Computed values

| crystal | symmetry | system | functional | remark | result | observed |
|---|---|---|---|---|---|---|
| cooperite (PtS) | - | (001) biaxial strain, ε∥ = +1.5%, ε⊥ = 0 | rSCAN | - | conduction-band effective mass 1.01 m0 | - |
| Zn₂Si₂PSb₂As | C2, #5 | biaxially strained by +3% in the (001) plane | r2SCAN | - | strain-induced change in total energy 16.53 meV atom⁻¹; average of the two in-plane principal stresses (tension taken as positive) 3.631 GPa | - |
| OsIn₂ | Fddd, #70 | - | r2SCAN | - | Hill shear modulus 56.77 GPa; polycrystalline Young's modulus (Hill) 150.9 GPa; Poisson's ratio (Hill) 0.330; polycrystalline longitudinal sound velocity 4.202 km s⁻¹; transverse sound velocity vt of the polycrystalline aggregate 2.119 km s⁻¹ | - |
| gamma-Nb₄N₃ | I4/mmm, #139 | +1.5% strain along the [110] axis, no transverse cell relaxation | PET-OMat-S (machine-learned potential) | - | strain-induced change in total energy 3.552 meV atom⁻¹; σ (uniaxial, tension positive) 5.949 GPa | - |
| MgGeAs2 | I-42d | - | mBEEF | - | energy at which optical absorption first reaches 10 per micrometre 2.076 eV; optical reflectivity at a wavelength of 589 nm 38.53 %; n at 589 nm 4.195; k at 589 nm 0.556; n at 193 nm 1.579; k at 193 nm 2.279 | - |
| Ca₈InN₄ | R3̄m, #166 | - | PBEsol | - | formation energy from the elements -0.74 eV atom⁻¹ | - |
| Cu₃AsS₄ | P4̄3m, #215 | - | PBEsol | - | cell volume per atom 17.9 Å3/atom | Cu3AsS4 (Pmn21): volume = 18.27 Å³/atom (diffraction) |
| Ba3BiAs4 | Immm | - | rVV10 | - | formation energy from the elements -0.85 eV atom⁻¹ | - |
| HfNb₂WC₃ | R3m, #160 | - | r2SCAN | - | formation energy from the elements -0.67 eV atom⁻¹ | - |
| IrSn₂ | I4/mcm, #140 | - | r2SCAN | - | theoretical density 11.94 g/cm3; mean nearest-neighbor separation 2.818 Å; a 6.453 Å; lattice constant c 5.741 Å; ⟨dNN⟩ (Ir site, 10-fold coordination) 2.829 Å | - |
| NbMoB2 | Amm2 | - | MS2 | doubtful: it includes the strain energy of another functional's geometry | formation energy from the elements -0.63 eV atom⁻¹ | - |
| Fe4Co3Mn | Pmmm | on the lattice of Fe4Pt3Mn | PBEsol | - | mean nearest-neighbor separation 2.602 Å; ⟨dNN⟩ (Co site, 12-fold coordination) 2.640 Å | - |
| Hf₃Ru₄Al | R3̄m, #166 | - | LAK | doubtful: it includes the strain energy of another functional's geometry | formation energy from the elements -0.91 eV atom⁻¹ | - |
| K₂UO₄ | I4/mmm, #139 | biaxially strained by +1% in the (100) plane | PBEsol | - | ε(0) 13.6 | - |
| SrInAlF₆ | P312, #149 | in the unit cell of CaInAlF₆ | HSE06 | - | calculated min. direct gap 4.974 eV | - |
| Hf₅Cd₄Al | P4/mmm, #123 | biaxially strained by +1% in the (001) plane | HISS | doubtful | strain-induced change in total energy 0.897 meV atom⁻¹ | - |
| high-temperature hexagonal BaAl₂O₄ | - | - | HSE06 | - | calculated energy gap 5.61 eV | BaAl2O4 (P63): optical gap = 6.5 eV (roughly, at 10 K, by ultraviolet excitation spectroscopy, on a powder) |
| SnC₂N₂Se₂ | P1̄, #2 | in the unit cell of SnC₂N₂S₂ | rev-vdW-DF2 | - | conduction-band effective mass 0.87 m0 | - |
| Co₃Pd₂Pt₃ | P3m1, #156 | - | MACE-MPA-0 (machine-learned potential) | without LO-TO splitting | maximum zone-center phonon frequency (no LO-TO splitting) 233 cm-1 | - |
| Pb2ZnHgTe4 | P2/m | at 4.5 GPa | PBEsol | - | cell volume per atom 26.8 Å3/atom | - |
| NaLiGeTeO₆ | R3, #146 | biaxially strained by -1% in the (0001) plane | evGW0@r2SCAN | - | calculated min. direct gap 6.990 eV | - |
| CdMnS₂ | Cm, #8 | - | SCAN | - | max. atomic spin moment ms 4.296 μB | - |
| Sr₄SnS₅ | I4/m, #87 | - | HSE06 | - | calculated min. direct gap 2.282 eV | - |
| In₂Ga₃P₄As | Cm, #8 | - | PBEsol | - | formation energy from the elements -0.29 eV atom⁻¹ | - |
| WMoNi2 | P4/mmm | - | PBEsol | - | cell volume per atom 12.9 Å3/atom | - |
| TiFe4In | F-43m | - | HSE06 | doubtful | D(E) averaged from about 0.2 eV below to about 0.2 eV above EF 0.543 states/eV per atom; DOS spin polarization near EF -67.15 %; max. atomic spin moment ms 2.885 μB | - |
| Sb₂InSn | P4/mmm, #123 | biaxially strained by -1% in the (001) plane | HISS | doubtful: the k-mesh, or the interpolation on it, may be too coarse | D(E) averaged from about 0.2 eV below to about 0.2 eV above EF 0.433 states/eV per atom; mean Fermi velocity ⟨vF⟩ 9.419 10⁵ m/s | - |
| Sc₂SiO | R3̄m, #166 | - | optB88-vdW | doubtful: it includes the strain energy of another functional's geometry | formation energy from the elements -1.95 eV atom⁻¹ | - |
| Zr₂CoAs₂ | P6₃/mmc, #194 | - | LDA | - | total magnetic moment per atom 0.08 μB/atom | - |
| TiMn₂Se₆ | P3̄m1, #164 | at a pressure of 3 GPa | HSE06 | - | calculated energy gap 0.00 eV | - |
| WPtS₂Se₂ | Pm, #6 | - | rev-vdW-DF2 | - | calculated energy gap 0.00 eV | - |
| BaMnOsO₆ | P312, #149 | ferromagnetic alignment | B1WC | - | max. atomic spin moment ms 2.682 μB | - |